Calculated properties

| formula | space group | case | method | remark | result | experimental value |
|---|---|---|---|---|---|---|
| Al3GaP2As2 | No. 156 | - | PET-MAD-S 1.6 (machine-learned potential) | - | heat of formation -0.61 eV per atom | - |
| CaAg2IrF8 | P2/m | neutral Ag vacancy, 36-atom cell | r2SCAN+D3(BJ)-ATM | - | density of states within about 0.4 eV of the Fermi energy 0.321 states/eV per atom; spin polarization around the Fermi energy -60.70 %; M_tot per cell 3.999 Bohr magnetons; maximum local spin moment 0.575 Bohr magnetons | - |
| zircon-type yttrium orthoarsenate | - | - | DFT (LDA) | - | mh* (harmonic average over directions) 2.617 mₑ | - |
| Mn2PtNi9 | Cmmm | - | DFT-r2SCAN | - | density ρ 10.03 g/cc; nearest-neighbor distance averaged over all atoms 2.510 Å; unit-cell edge length a 5.068 Å; cell parameter along the b axis 15.21 Å; c-axis length 3.579 Å; mean interatomic distance between manganese and its 12 nearest neighbouring atoms 2.527 Å | - |
| BeLi2Ge | No. 44 | - | DFT-r2SCAN | - | Hill shear modulus 57.50 GPa; Young's modulus (Voigt–Reuss–Hill average) 131.2 GPa; Poisson's ratio from the Hill-averaged bulk and shear moduli 0.141; polycrystalline longitudinal elastic wave velocity vl 6.546 km/s; transverse wave speed cT in a polycrystalline solid 4.232 km/s; Debye temperature derived from elastic moduli 598.1 K | - |
| ε-tantalum mononitride | No. 189 | - | DFT-PBEsol | - | mean atomic volume 11.2 Å^3/atom | volume = 11.34 Å³/atom (diffraction) |
| Sn2InAu4 | No. 55 | indium-site zinc (Zn_In), 1-in-4 replacement | DFT-PBEsol | doubtful | density of states within about 0.4 eV of the Fermi energy 0.322 states/eV per atom | - |
| (010) SnBi2FeO6 surface | No. 14 | thickness t = 6.0 Å | DFT-HSE06 | - | specific surface energy 0.60 J m-2 | - |
| CoCaLiH6 | - | film with its surfaces parallel to the (110) planes, ~9 Å thick | DFT-HSE06 | - | IP 6.53 eV | - |
| (110) MnMoV2 surface | No. 216 | thickness t = 6.2 Å | N12 | - | density of states within about 0.2 eV of the Fermi energy 1.337 states/eV per atom | - |
| InGaAl3Sb5 | R3m | (11-20) surface, 8.8 Å film | DFT-HSE06 | - | calculated direct gap Eg,dir 1.734 eV | - |
| WHfN | No. 156 | neutral tungsten on the hafnium site (W_Hf), 27-atom supercell, referenced to the pure elements | DFT-r2SCAN | - | ΔEf 2.39 eV | - |
| (110) ordered SrMg0.5Zn0.5 surface | No. 123 | thickness t = 13.7 Å | DFT-PBEsol | - | specific surface energy 0.56 J m-2 | - |
| (110) zinc metavanadate surface | No. 38 | thickness t = 7.4 Å | DFT-r2SCAN | - | electron affinity (EA) 5.57 eV | - |
| BiAuO2 | No. 11 | - | DFT-r2SCAN | - | mean atomic volume 17.5 Å^3/atom | - |
| CoLa4Cl5 | No. 12 | - | DFT-HSE06 | - | calculated direct gap Eg,dir 0.636 eV | - |
| NiUBa2O6 | No. 225 | - | HISS | - | mean atomic volume 14.3 Å^3/atom | - |
| ZrCuSn | Pnma | - | DFT-r2SCAN | - | heat of formation -0.43 eV per atom | - |
| NiRhLa2B2N2 | No. 115 | neutral nickel vacancy (V_Ni), 32-atom supercell | DFT-r2SCAN | - | density of states within about 0.4 eV of the Fermi energy 0.330 states/eV per atom | - |
| rubidium hexafluoroscandate | No. 225 | - | DFT-r2SCAN | - | heat of formation -3.52 eV per atom | - |
| (110) Pd4Mn surface | No. 87 | thickness t = 8.6 Å | DFT-HSE06 | not the ground state | workfunction 4.85 eV | - |
| Pd3Au3Cu2 | Immm | (100) surface, 3.9 Å film | DFT-r2SCAN | - | nearest-neighbor distance averaged over all atoms 2.595 Å; extent of the slab's atomic coordinates along the surface normal 1.989 Å; minimum interatomic distance 2.515 Å | - |
| CdNa2SiS4 | No. 121 | - | PET-OMAD-S (machine-learned potential) | - | bulk modulus B 32 GPa | - |
| (100) Ni2PtCo surface | No. 139 | thickness t = 7.2 Å | DFT-HSE06 | - | workfunction 4.45 eV | - |
| AsSe2 | No. 12 | 2D slab, layer count 1 | DFT (LDA) | - | IP 5.05 eV | - |
| GaCo2Ge2 | No. 164 | neutral native gallium interstitial (Ga_i), 30-atom supercell, referenced to the pure elements | DFT-HSE06 | doubtful: it includes the strain energy of another functional's geometry | ΔEf 2.46 eV | - |
| PtCuAl | P-3m1 | neutral Al vacancy, 36-atom cell | DFT-PBEsol | - | density of states within about 0.4 eV of the Fermi energy 0.355 states/eV per atom | - |
| ordered Ge0.5Si2.5C | No. 156 | carbon-site nitrogen (N_C) (next to 4 Si), 1-in-8 replacement | DFT-HSE06 | doubtful: it includes the strain energy of another functional's geometry | ΔE_sub 0.17 eV | - |
| Mo3Hf2Si4 | No. 14 | - | r2SCAN+SOC | - | heat of formation -0.67 eV per atom | - |
| Sn2PbSSe2 | No. 139 | - | SCAN+rVV10 | - | calculated energy gap between occupied and unoccupied states 0.022 eV | - |
| D019 Ir3W | - | neutral iridium vacancy (V_Ir), supercell of 24 atoms, under iridium-rich conditions | DFT-r2SCAN | - | ΔEf 2.45 eV | - |
| ZnSr2NSb | No. 11 | zinc-site cadmium (Cd_Zn), 1-in-8 replacement | BLYP | doubtful: it includes the strain energy of another functional's geometry | ΔE_sub 0.74 eV | - |